compound & space group & case & experiment & functional & remark & result \\
\hline
HfTi3N2 & Pmn21 & - & - & WC & - & density of states within about 0.4 eV of the Fermi energy 0.515 states/eV per atom \\
CuGaSeTe & P3m1 & - & - & PET-MAD-S 1.6 (machine-learned potential) & - & atomic volume 24.7 Å³ per atom \\
Heusler TiFe2Sn & Fm-3m & -0.8% biaxial strain in the (001) plane & unstrained TiFe2Sn (Fm-3m): volume 13.96 Å³/atom (diffraction) & PBEsol & - & atomic volume 13.2 Å³ per atom \\
Ga5AlN4P2 & P3m1 & (0001) biaxial strain, ε = -3% & - & PET-MAD-S 1.6 (machine-learned potential) & - & atomic volume 13.3 Å³ per atom \\
InGa2P3 & C2221 & - & - & HSE06@PBE & - & calculated direct band gap 2.104 eV \\
Mn3Fe3Ga2 & C2/m & (010) biaxial strain, ε = +2.4% & - & PBEsol & - & total magnetic moment per atom 1.23 μB/atom \\
Sr2RuSnO6 & P4/mmm & - & - & r2SCAN & doubtful & density of states within about 0.2 eV of the Fermi energy 0.200 states/eV per atom; spin polarization ratio near the Fermi energy -88.66 %; highest spin moment of any atom 1.481 μB \\
Ga4P3As & Amm2 & under uniaxial strain of +2.25% in the [100] direction & - & GFN1-xTB (tight binding) & - & strain energy 3.184 meV/atom; uniaxial stress (+ tensile, − compressive) 1.985 GPa \\
IrCoNi2Si4 & Pm & +3% biaxial strain in the (001) plane, other dimensions held & - & PBEsol & - & mean NN distance 2.332 Å; min. Si–1NN distance 2.308 Å; distance from Si to its farthest first-shell neighbor 2.787 Å \\
GaAlAs2 & P3m1 & - & - & PBEsol & - & calculated E_g 0.69 eV \\
Sn2ZrTiO6 & Amm2 & (001) biaxial strain, ε = -0.75% & - & r2SCAN & - & distance from Sn to its farthest first-shell neighbor 2.544 Å; strain component in the direction normal to (001) 0.791 % \\
CuSnP2 & I-42d & - & - & PET-OMat-S (machine-learned potential) & - & atomic volume 21.6 Å³ per atom \\
MgInAlO4 & Imma & - & - & HSE06@PBE & - & calculated E_g 4.30 eV \\
PbGeCl2I2 & R-3m & - & - & LDA & - & electron band mass 0.46 m0 \\
Ag3Cu3SnSb & Pmm2 & - & - & PBEsol & - & distance from Ag to its farthest first-shell neighbor 3.064 Å \\
Sc5Co2C7 & Cmmm & - & - & PBE & - & highest spin moment of any atom 0.000 μB \\
Al2AsSb & R3m & under uniaxial strain of +2% in the [11-20] direction & - & PET-MAD-S 1.6 (machine-learned potential) & - & atomic volume 26.4 Å³ per atom \\
ZrSiO4 & P2 & - & ZrSiO4 (zircon, I41/amd): formation enthalpy -2033.4 kJ/mol (298 K) & PBEsol & - & heat of formation -3.01 eV per atom \\
rhombohedral K2Sn2O3 & - & - & - & SevenNet-0 (machine-learned potential) & without LO-TO splitting & maximum zone-center phonon frequency (no LO-TO splitting) 624 cm-1 \\
CuNi4FeS8 & F-43m & +2% uniaxial strain along [111], other dimensions held & - & PBE & - & density of states within about 0.4 eV of the Fermi energy 0.595 states/eV per atom \\
SbB7N8 & Pmm2 & on the lattice of AlB7N8 & - & r2SCAN+rVV10 & - & density of states within about 0.4 eV of the Fermi energy 0.165 states/eV per atom \\
ScInO3 & R32 & ordering with R32 symmetry, 12% of pairs unlike & - & PBEsol & - & heat of formation -2.63 eV per atom \\
PbTe & - & 2D form & - & LDA & - & EA 3.54 eV \\
WSSe & - & 2D form & - & r2SCAN & - & average two-dimensional elastic modulus E_2D 135.9 N/m \\